{"formula": "B₁₃Ge₂", "sg": "R-3m", "xc": "DFT (PBE)", "volume [Å³/atom]": 9.4}
{"formula": "cubic Laves phase ZrV₂", "case": "(001)-plane biaxial strain: -1.2%", "xc": "PET-OMAD-S (machine-learned potential)", "volume [Å³/atom]": 15.9, "observed": "unstrained ZrV2 (Fd-3m): volume 17.01 Å³/atom (diffraction)"}
{"formula": "iridium nickel silicide Ir₂NiSi₆", "sg": "P-3m1", "xc": "DFT (PBE)", "volume [Å³/atom]": 15.0}
{"formula": "PbGa2H2", "sg": "P-3m1", "xc": "DFT (PBEsol)", "volume [Å³/atom]": 15.0}
{"formula": "strontium calcium titanium oxide SrCaTi₂O₆", "sg": "P4/mmm", "case": "at 2.5 GPa", "xc": "PET-OMat-S (machine-learned potential)", "volume [Å³/atom]": 11.8}
{"formula": "potassium iron arsenide KFe₂As₂", "sg": "I4/mmm", "xc": "MACE-MPA-0 (machine-learned potential)", "volume [Å³/atom]": 19.3}
{"formula": "GeSi₂N₄", "sg": "P2₁/m", "xc": "DFT (PBEsol)", "volume [Å³/atom]": 11.3}
{"formula": "α-PbO", "sg": "P4/nmm", "case": "(001)-plane biaxial strain: -1%", "xc": "PET-OMat-S+D3(BJ) (machine-learned potential)", "volume [Å³/atom]": 19.9, "observed": "unstrained PbO (P4/nmm): volume 19.64 Å³/atom (2 K, diffraction)"}
{"formula": "Ga2Al3BAs6", "sg": "P3m1", "xc": "DFT (PBE)", "volume [Å³/atom]": 22.2}
{"formula": "Cd₃SeTe₂", "sg": "Imm2", "case": "(001)-plane biaxial strain: +1.5%", "xc": "DFT (PBEsol)", "volume [Å³/atom]": 32.4}
{"formula": "α-Ta₅Si₃", "sg": "I4/mcm", "case": "(110)-plane biaxial strain: -2%", "xc": "PET-OMAD-S (machine-learned potential)", "volume [Å³/atom]": 15.2, "observed": "unstrained Ta5Si3 (I4/mcm): volume 15.76 Å³/atom (diffraction)"}
{"formula": "gallium antimonide GaSb", "xc": "PET-OMat-S (machine-learned potential)", "volume [Å³/atom]": 30.0}
{"formula": "tin iodide SnI₂", "sg": "C2/m", "xc": "rVV10", "volume [Å³/atom]": 41.3}
{"formula": "monoclinic double perovskite Ba₂NdNbO₆", "sg": "C2/m", "xc": "DFT (PBE)", "volume [Å³/atom]": 16.0, "observed": "volume 15.69 Å³/atom (diffraction)"}
{"formula": "indium gallium aluminum phosphide InGa₂AlP₄", "sg": "Pm", "xc": "DFT (PBE)", "volume [Å³/atom]": 22.1}
{"formula": "GeSi₅C₆", "sg": "P31m", "xc": "RPBE", "volume [Å³/atom]": 11.0}
{"formula": "In₃P₂As", "sg": "I-4m2", "xc": "PET-OMAD-S (machine-learned potential)", "volume [Å³/atom]": 26.3}
{"formula": "ruthenium nickel silicide RuNi₂Si₆", "sg": "Immm", "xc": "DFT (PBEsol)", "volume [Å³/atom]": 13.6}
{"formula": "W2RuPt", "sg": "Pmm2", "xc": "DFT (PBEsol)", "volume [Å³/atom]": 14.8}
{"formula": "double perovskite Ba₂NiWO₆", "xc": "DFT (PBEsol)", "volume [Å³/atom]": 12.8, "observed": "volume 13.11 Å³/atom (diffraction)"}
{"formula": "barium ruthenium niobium oxide Ba₂RuNbO₆", "sg": "P4/mmm", "xc": "SevenNet-l3i5 (machine-learned potential)", "volume [Å³/atom]": 13.9}
{"formula": "gold iodide Au₂I₃", "sg": "R-3c", "xc": "DFT (PBEsol)", "volume [Å³/atom]": 30.0}
{"formula": "tungsten molybdenum sulfide WMoS₄", "sg": "P-6m2", "xc": "GFN1-xTB (tight binding)", "remark": "doubtful: it relaxed to a cell whose proportions differ from the given one's by over 8%", "volume [Å³/atom]": 17.3}
{"formula": "barium strontium zirconium oxide BaSrZr₂O₆", "sg": "Pmm2", "case": "ε_[100] = -1%, uniaxial", "xc": "rigid-ion Morse (force field)", "remark": "doubtful", "volume [Å³/atom]": 14.5}